First-principles data

In4Te2SeS, two-dimensional crystal, uniaxial Δa/a0 = +1.5% at fixed transverse dimensions, with a the shortest lattice vector by r2SCAN+rVV10 -> calculated bandgap 1.32 eV
Ba2Bi2Te5 (P-3m1) by DFT-HSE06 -> calculated bandgap 0.00 eV
Ca2Zn3O5 (Immm), at p = 4 GPa by DFT-PBE -> calculated bandgap 0.54 eV
Pb2ZrSnO6 (P4/mmm) by WC -> calculated bandgap 2.15 eV
SrAg2Hg (Cmcm), uniaxial strain ∥ [001]: +2.4% by DFT-PBE -> calculated bandgap 0.00 eV
wurtzite BeO (P63mc), +3% uniaxial strain along [0001] by HSE06@PBE -> calculated bandgap 9.18 eV; vs expt.: unstrained BeO (P63mc): band gap 10.4 eV
cobalt(III) chloride (P3_212) by DFT (LDA) -> calculated bandgap 0.69 eV
Ag (Fm-3m), at 3 GPa by DFT-PBE -> calculated bandgap 0.00 eV; vs expt.: Ag (Fm-3m) at ambient pressure: band gap 0 eV (a metal, no gap)
Sb4S4BrI3 (Pm) by PBE+D3(BJ) -> calculated bandgap 1.46 eV
α-quartz SiO2 (P3121) by DFT-PBEsol -> calculated bandgap 5.70 eV; vs expt.: band gap 9.0 eV (quartz, approximate)
ordered GaTe0.5Se0.5 (R3m), -3.6% (0001) biaxial strain by HSE06@PBE -> calculated bandgap 1.24 eV; vs expt.: GaTe0.5Se0.5 (alloy, monoclinic, C2/m): band gap 1.8 eV (nanostructure, photoluminescence)
tetragonal barium tetrafluorostannate, uniaxial strain ∥ [110]: +3% by HSE06@PBE -> calculated bandgap 4.23 eV
InGaPAs (Cm), -1.5% (001) biaxial strain by DFT-PBE -> calculated bandgap 0.17 eV
Y3TaO7 (Cmcm) by SCAN -> calculated bandgap 3.95 eV
PbLa2TiO6 (R-3), at p = 4.5 GPa by DFT-PBEsol -> calculated bandgap 1.94 eV
Cd2SiGeAs4 (I-4) by mBJ -> calculated bandgap 0.99 eV
Na12Au2CuAgO8 (Amm2), -3% (001) biaxial strain by optB88-vdW -> calculated bandgap 1.60 eV
Cd2SSe (P-4m2) by DFT-PBEsol -> calculated bandgap 0.84 eV
CuAlI3Br (Cm), at p = 0.5 GPa by rVV10 -> calculated bandgap 0.45 eV
Ti2InC (P63/mmc), at 9 GPa by DFT-PBEsol -> calculated bandgap 0.00 eV; vs expt.: Ti2InC (P63/mmc) at ambient pressure: band gap 0 eV (a metal, no gap)
TiWC (P3m1), at p = 10 GPa by RPBE -> calculated bandgap 0.00 eV
Mg2CdZnO4 (P4/mmm), +3% (001) biaxial strain, out-of-plane dimension fixed by DFT-HSE06 -> calculated bandgap 1.52 eV
KNaH2S2 (Pm), -1% (001) biaxial strain by HSE06@PBE -> calculated bandgap 3.91 eV
HfZr2N3 (P-3m1), uniaxial strain ∥ [11-20]: -1.2% by DFT-PBEsol -> calculated bandgap 0.00 eV